| formula | space group | system | observed | functional | remark | theoretical band-gap energy [eV] |
|---|---|---|---|---|---|---|
| TaCo₂B₄ | Immm | - | - | r2SCAN | - | 0.00 |
| CuCd₂₄Be₇Se₃₂ | P-43m | - | - | HSE06 | - | 0.52 |
| MgNi2F6 | P42/mnm | - | - | HSE06 | - | 6.48 |
| Rb2Pt(CN)4 | P21/c | - | - | r2SCAN+rVV10 | - | 3.70 |
| ZnMo₂O₇ | P2₁ | - | - | an optimally tuned hybrid with spin-orbit coupling | - | 5.88 |
| CsYHgTe₃ | Cmcm | - | - | r2SCAN+rVV10 | - | 1.31 |
| GaAl3Sb4 | P-43m | - | - | QSGW | - | 1.45 |
| strontium metaborate (SrB₂O₄) | Pbcn | - | - | an optimally tuned hybrid with spin-orbit coupling | - | 8.71 |
| Sb₂Si₃O₉ | P6₃/m | - | - | HSE06 | - | 5.49 |
| Cs₂KSbBr₆ | Fm-3m | - | - | HSE06 | - | 3.59 |
| CdZn₂Se₃ | Cc | - | - | G0W0 with spin-orbit coupling | - | 2.18 |
| RhAsSe | P2₁3 | - | - | DD-r2SCANH with spin-orbit coupling | - | 1.30 |
| Ag₁₆BiGa₇B₈S₃₂ | I-4 | - | - | HSE06 | - | 2.04 |
| Sr2B2O5 | P21/c | - | - | an optimally tuned hybrid with spin-orbit coupling | - | 7.89 |
| Ca₂La₂MgTi₃O₁₂ | P1 | - | - | HSE06 | - | 3.81 |
| InAlN₂ | P3m1 | - | Al0.5In0.5N (alloy, wurtzite, P63mc): optical gap = 2.56 eV (film, sputtered on sapphire, degenerate n-type 10^20-10^21 cm-3, Burstein-Moss shifted) | DD-r2SCANH with spin-orbit coupling | - | 2.53 |
| ZrSe2 | P-3m1 | - | band gap = 1.12 eV (single crystal, optical absorption) | HSE06 with spin-orbit coupling | - | 0.55 |
| Ba3Hf2Se7 | I4/mmm | - | - | G0W0 with spin-orbit coupling | - | 1.31 |
| lithium aluminum disulfide (LiAlS₂) | I-42d | - | - | HSE06 | - | 4.59 |
| KNdGeS₄ | P2₁ | - | - | HSE06 | 4f levels left out | 3.41 |
| SrMg3In2 | P6/mmm | - | - | r2SCAN+rVV10 | - | 0.00 |
| Ca₄ZnO₅ | C2/m | - | - | HSE06 | - | 5.01 |
| AgAlSiSe₄ | I-4 | - | - | DD-r2SCANH with spin-orbit coupling | - | 3.59 |
| Gd2S3-type yttrium sesquioxide | - | start: r²SCAN | Y2O3 (cubic, Ia-3): band gap = 5.6 eV | GW (G₀W₀@r2SCAN) | - | 4.82 |